Computed values

Formula & Symmetry & System & Method & Remark & Calculated bandgap [eV] & experiment \\
\hline
Cd2SeTe(11-20) & No. 160 & film thickness 6.8 Å & HSE06@PBE & - & 2.1 & - \\
boron nitride & No. 42 & 2D form, 5 monolayers & HSE06@PBE & - & 4.9 & BN (hexagonal, P63/mmc): band gap = 5.9 eV (monolayer, 298 K, approximate value) \\
TiV2WO10 & Pmn21 & - & r2SCAN+rVV10 & - & 1.6 & - \\
CSi2(1 0 0) & No. 44 & film thickness 6.4 Å & DFT-PBE & - & 0.3 & - \\
m-zirconium oxide(0 0 1) & - & film thickness 10.6 Å & PBE0@PBE & - & 6.6 & bulk ZrO2 (P21/c): band gap = 5.5 eV \\
β-triniobium octabromide & - & 2D form, 2 monolayers & DFT-PBE & - & 0.2 & bulk Nb3Br8 (layer-dimerized low-temperature phase, R-3m): optical gap = 0.37 eV (single crystal, FTIR transmission spectroscopy) \\
HfO2 & P42/nmc & (100) surface, 16.0 Å film & DFT-PBEsol & - & 3.7 & bulk HfO2 (monoclinic, P21/c): band gap = 5.8 eV \\
Cs4Pb4Br11Cl & No. 6 & - & r2SCAN0 & - & 4.7 & - \\
SrCaCu3O5 & Imm2 & - & RPBE & - & 0.0 & - \\
aluminium nitride & - & (11-20)-oriented slab, ca. 11 Å thick, outermost aluminum exchanged for indium & HSE06@PBE & - & 2.2 & - \\
indium monobromide(0 1 0) & No. 63 & film thickness 18.1 Å & hybrid DFT (HSE06) & - & 1.4 & bulk InBr (Cmcm): band gap = 2.13 eV (single crystal, 2 K, wavelength-modulated absorption) \\
Cu2GaAlO4(0 0 1) & No. 58 & film thickness 4.4 Å & DFT-PBEsol & - & 0.9 & bulk CuAl0.5Ga0.5O2 (alloy, R-3m): band gap = 2.84 eV (optical absorption) \\
reidite (zirconium orthosilicate) & No. 88 & (0 0 1) facet, film thickness 8.0 Å & HSE06@PBE & - & 6.1 & bulk ZrSiO4 (I41/amd): band gap = 7.1 eV (estimate from synchrotron-excited luminescence spectra) \\
corundum-type vanadium trioxide(0001) & No. 167 & film thickness 9.6 Å & AM05 & - & 0.0 & bulk V2O3 (monoclinic, antiferromagnetic insulator, C2/c): band gap = 0.75 eV (single crystal, optical conductivity) \\
Ca4TeSe3 & No. 221 & - & HSE06@PBE & - & 2.8 & - \\
double perovskite strontium zinc tungstate(0 1 0) & No. 14 & film thickness 5.7 Å & DFT-PBE & - & 3.0 & - \\
tantalum(IV) selenide & - & 2D form & DFT (r2SCAN) & - & 0.0 & - \\
Nb2Mo3 & - & (100) film, about 13 Å thick ({211} on the underlying cubic axes), with Ta for the outermost Mo & DFT-PBE & - & 0.0 & - \\
Li2AsPSe4 & No. 8 & - & HSE06@PBE & doubtful: the step to a band edge, which was taken from another method's bands, may not hold here & 0.3 & - \\
Cs2NaAlH6 & No. 225 & - & DFT (LDA) & - & 1.3 & - \\
calcium dihydride(1 1 0) & No. 225 & film thickness 11.4 Å & WC & - & 0.6 & - \\
InGa2Al2P5(11-20) & No. 160 & film thickness 7.8 Å & vdW-DF2 & - & 1.5 & - \\
In2AlN3 & No. 36 & - & HSE06@PBE & - & 1.4 & - \\
SnSi3(0 1 0) & No. 42 & hydrogen-terminated film, 9.6 Å thick & optB88-vdW & - & 0.9 & - \\